DFT (r2SCAN) gives Cu6TaTi2 in P6/mmm (under an applied pressure of 4.5 GPa) a V/N of 12.9 A^3/atom.
MACE-MPA-0 (machine-learned potential) predicts that Ce2N2Cl5 in Cmmm (under an applied pressure of 1 GPa) has a V/N of 28.8 A^3/atom.
PET-OMAD-S (machine-learned potential) predicts that WNbC2 in Pmm2 has a V/N of 10.8 A^3/atom.
DFT (PBEsol) gives Ni2FeTe4 in C2/m a V/N of 19.2 A^3/atom.
DFT (PBEsol) predicts that Ni8IrCoNb2 in P-4m2 has a V/N of 11.7 A^3/atom.
DFT (PBEsol) gives γ′-trinickel aluminide a V/N of 10.9 A^3/atom.
PET-OMAD-S (machine-learned potential) predicts that ordered In0.6Al0.4P0.2Sb0.8 in C2 (-1.5% (001) biaxial strain) has a V/N of 29.6 A^3/atom.
SevenNet-l3i5 (machine-learned potential) predicts that Ni2Co2Fe3Mn3 in P4mm (-1.5% (001) biaxial strain) has a V/N of 10.8 A^3/atom.
DFT (r2SCAN) gives MnInLi2Se4 in P2/m a V/N of 20.3 A^3/atom.
DFT (PBEsol) predicts that dicerium trioxide in P-3m1 has a V/N of 14.8 A^3/atom. When Ce2O3 (P321) is measured, the volume is 15.80 Å³/atom (diffraction).
SCAN+rVV10 predicts that Zn2NiIr2OsTa2 in P-4m2 has a V/N of 14.1 A^3/atom.
optPBE-vdW gives Sn2CoCu4Ag in Pmm2 (-2% (010) biaxial strain) a V/N of 15.2 A^3/atom.
PET-MAD-S 1.6 (machine-learned potential) predicts that B2 TiNi has a V/N of 13.3 A^3/atom. Measurements on TiNi (P21/m) find a volume of 13.68 Å³/atom (diffraction).
hybrid DFT (HSE06) predicts that MoPd7 in P-6m2 has a V/N of 14.8 A^3/atom.
hybrid DFT (HSE06) predicts that MoAl in C2/m has a V/N of 15.1 A^3/atom.
WC gives Na2CAs2 in I4/mmm a V/N of 31.9 A^3/atom.